Simulation summary

PBEsol run on Ru2Th (space group Fd-3m), (001) plane strained biaxially by +2% (remark: without LO-TO splitting) finished: highest optical phonon frequency at Γ = 249 1/cm
PET-OMat-S (machine-learned potential) run on Li2Cu2MoS4 (space group I-42m) finished: bulk modulus B = 48 GPa
r²SCAN run on ZnMgGe2O6 (space group R3) finished: volume = 9.8 Å³/atom
PBEsol run on SnSi3C4 (space group P3m1), +3% biaxial strain in the (0001) plane finished: E_strained − E_unstrained = 29.56 meV/atom, ⟨σ∥⟩ (tension positive) = 12.86 GPa
r²SCAN run on Al2InSc3N6 (space group C2) finished: volume = 10.6 Å³/atom
PBE run on Ti4Ni4Ge7 (space group I4/mmm) finished: formation energy = -0.51 eV atom⁻¹
PET-OMat-S (machine-learned potential) run on NbTaS5 (space group I4mm) finished: volume = 34.8 Å³/atom
PBE run on Ge3Si3P4As2, two-dimensional crystal finished: VBM depth below vacuum = 5.39 eV
optB88-vdW run on HfO2 (space group Pbcn) finished: volume = 12.1 Å³/atom; vs measured: HfO2 (P21/c): volume 11.53 Å³/atom (diffraction)
PBEsol run on Zn3CdMgS5 (space group R3m) finished: hole effective mass (harmonic mean over directions) = 0.506 m0
PBEsol run on AuSbTe2 (space group R3m) finished: density of electronic states g(E) within roughly 0.2 eV on either side of the Fermi level = 0.573 states/eV per atom, average Fermi velocity = 8.671 10⁵ m/s
PBE run on PbGeC2 (space group P-4m2) finished: volume = 15.5 Å³/atom
PBEsol run on MoTaSe4, two-dimensional crystal, in-plane εxx = εyy = +1.2% finished: average nearest-neighbor distance ⟨dNN⟩ = 2.549 Å, vertical height h between the lowest and highest atoms = 3.315 Å, shortest bond length from Ta to its first coordination sphere = 2.570 Å, longest Ta–X distance (X = first-shell neighbor) = 2.582 Å
HSE06 run on Ge2HfTiO6 (space group P4/mmm), on the lattice of Sn2HfTiO6 finished: calculated band gap Eg = 2.19 eV
PBEsol run on Ga2In5PAs6 (space group R3m) finished: formation energy = -0.21 eV atom⁻¹
r²SCAN run on ZrGe3O8 (space group Immm) finished: electron band mass = 0.29 m0
r2SCAN+rVV10 run on CdI2-type HfSe2 finished: calculated band gap Eg = 0.81 eV; vs measured: band gap 1.1 eV
PBEsol run on NbCrSe4 (space group Cmmm) finished: magnetic moment = 0.44 μ_B/atom
HSE06 run on Nb2MgSr3O9 (space group P-3m1), +1% [11-20] uniaxial strain finished: calculated band gap Eg = 4.16 eV
PBE run on Mn2SeTe (space group P3m1) (remark: not the ground state) finished: crystallographic density Dx = 4.508 g/cc, average nearest-neighbor distance ⟨dNN⟩ = 2.612 Å, lattice constant a = 4.352 Å, length of lattice vector c = 7.107 Å, average distance from the Mn site to its 4 nearest neighbors = 2.669 Å
PBEsol run on α-quartz-type GaAsO4, (10-10) plane strained biaxially by -0.8% finished: length of lattice vector c = 11.40 Å, crystallographic density Dx = 4.207 g/cc, average nearest-neighbor distance ⟨dNN⟩ = 1.728 Å, shortest bond length from O to its first coordination sphere = 1.705 Å, longest O–X distance (X = first-shell neighbor) = 1.843 Å, ε⊥ (normal to the (10-10) plane) = 0.715 %; vs measured: unstrained GaAsO4 (P3121): a = 4.993, c = 11.366 Å (293 K, diffraction); unstrained GaAsO4 (hexagonal, P3121): density 4.2 g/cm³
Stillinger-Weber (force field) run on CdZnS2 (space group I-42d) finished: bulk modulus B = 72 GPa
revPBE run on CoFe3B4 (space group Imm2) finished: density of electronic states g(E) within roughly 0.2 eV on either side of the Fermi level = 0.518 states/eV per atom, spin polarisation of the electronic states near the Fermi level = -57.84 %, maximum site-projected spin moment = 1.713 μB
WC+SOC run on hcp Pd (space group P6_3/mmc) (remark: doubtful) finished: average Fermi velocity = 2.279 10⁵ m/s
PBEsol run on Pb2ScTaO6 (space group P4/mmm), on the lattice of Ba2ScTaO6 (remark: without LO-TO splitting) finished: highest optical phonon frequency at Γ = 718 1/cm; vs measured: unstrained Pb2ScTaO6 (Fm-3m): highest zone-centre phonon 830 cm⁻¹ (Raman scattering)
HSE06@PBE run on MoSe2, sheet, on the lattice of MoS2 finished: conduction band minimum below the vacuum level = 3.43 eV
PBE run on AlFeCrSb (space group P2_1), +1% [001] uniaxial strain finished: volume = 15.4 Å³/atom
PET-OMat-S (machine-learned potential) run on Al3Cu2 (space group P-3m1), (0001) plane strained biaxially by -0.8% finished: volume = 14.7 Å³/atom
rev-vdW-DF2 run on PbSi2C2Sn (space group P3m1), (0001) plane strained biaxially by -1.5% finished: lattice constant a = 3.108 Å, length of lattice vector c = 11.76 Å, crystallographic density Dx = 6.857 g/cc, average nearest-neighbor distance ⟨dNN⟩ = 2.105 Å, shortest bond length from Pb to its first coordination sphere = 2.812 Å, longest Pb–X distance (X = first-shell neighbor) = 3.108 Å
PBE run on Fe13Ni3 (space group P4/mmm) finished: density of electronic states g(E) within roughly 0.4 eV on either side of the Fermi level = 0.992 states/eV per atom, spin polarisation of the electronic states near the Fermi level = -37.68 %, maximum site-projected spin moment = 2.627 μB
PBE run on Cd5S4Se (space group R3m), at 2 gigapascals finished: hole effective mass (harmonic mean over directions) = 0.327 m0
LDA run on Mg5S3Se2 (space group R3m) finished: formation energy = -1.32 eV atom⁻¹